r2SCAN+rVV10 run on NaHg2O2I [P6222] finished: volume per atom = 21.2 Å3/atom; vs expt.: volume 21.50 Å³/atom (diffraction)
r2SCAN+rVV10 run on forsterite (magnesium orthosilicate) [Pnma] finished: crystallographic density Dx = 3.26 g cm⁻³, energy relative to competing phases = -24 meV per atom, cohesive energy (E_coh) = 5.96 eV/atom; vs expt.: density 3.22 g/cm³ (forsterite, theoretical density)
r2SCAN with independent particles and r2SCANh's gap, at long wavelengths run on K2Sb4O11 [C2/m], gap: own, wavelength: 589, thickness: 500 finished: n(0) (IPA) = 1.74, Δn(ω→0) in the IPA = 0.033
r2SCAN+U, with HSE06's ε∞ run on FeV2O6 [C2/m] finished: total (electronic + ionic) dielectric constant = 14.8
r2SCAN+rVV10 run on HfZrSeS5 [Pm] finished: volume per atom = 21.3 Å3/atom
r2SCAN+U run on SrCaSi [Pnma] finished: volume per atom = 30.3 Å3/atom; vs expt.: volume 30.63 Å³/atom (diffraction)
r2SCAN+rVV10 run on Li3MgGe [R3m] finished: K0 = 34 GPa
Meep, on r2SCAN run on Fe5Ge [P-3m1] finished: extinction ratio of the wire grid at 193 nm = 22.3 dB, wire-grid transmittance T at λ = 193 nm = 28 %
DFT (r2SCAN) run on Ge3Te4 [Fd-3m] finished: crystallographic density Dx = 5.61 g cm⁻³, energy relative to competing phases = 115 meV per atom, cohesive energy (E_coh) = 2.90 eV/atom, DOS(EF) = 0.30 per eV per atom
DFT (r2SCAN) run on TlTeS [P1], (001) facet (remark: may be polar) finished: specific surface energy = 0.31 J m-2
hybrid DFT (HSE06) run on N [P42/mnm] finished: calculated VBM–CBM gap = 9.18 eV; vs expt.: N2 (Pa-3): optical gap 8.5 eV (film, 6 K, VUV absorption)
Eliashberg theory (on r2SCAN's linear response, with PBEsol's spin-orbit correction) run on Hf2ZrN [C2221], spin-orbit: if heavy finished: superconducting transition temperature from isotropic Eliashberg theory = 0.0 K, anisotropic Migdal–Eliashberg critical temperature Tc (r²SCAN, SOC-corrected where applicable) = 0.0 K, dimensionless e-ph coupling constant = 0.23, r2SCAN logarithmically averaged phonon energy ħω_log, with the spin-orbit coupling correction if any = 15.4 meV, Sommerfeld coefficient γ (r2SCAN, SOC-corrected where applicable) = 3.20 mJ/(mol K²), λ⟨ω²⟩ (r2SCAN, with any SOC correction) = 140 meV²
DD-r2SCANH with spin-orbit coupling run on LaIn3S6 [P21/m] finished: calculated VBM–CBM gap = 2.30 eV
hybrid DFT (HSE06) run on Zr3SnO8 [P-1] finished: calculated direct gap Eg^dir = 4.92 eV
AMSET without the carriers' screening of phonons (r2SCAN's bands fitted to HSE06's, with spin-orbit coupling) run on LiGaTeS [Pna21], temperature: 600, bands: hse06, carriers: electrons, doping: 19 finished: Seebeck coefficient calculated with AMSET at 600 K and an electron concentration of 10¹⁹ cm⁻³ = -528 μV/K, AMSET power factor at 600 K and optimal electron doping = 12.9 μW/(cm K²), (S²σ)_max along the best-performing axis (n-type, T = 600 K, AMSET) = 14.7 μW/(cm K²), n-type power factor anisotropy at 600 K (AMSET, best-axis peak over worst-axis value at the same doping) = 1.5, zT_max (n-type, 600 K, assumed κ_lat) = 0.59
rev-vdW-DF2 run on AuPS4 [P-1] finished: crystallographic density Dx = 3.88 g cm⁻³, energy relative to competing phases = -20 meV per atom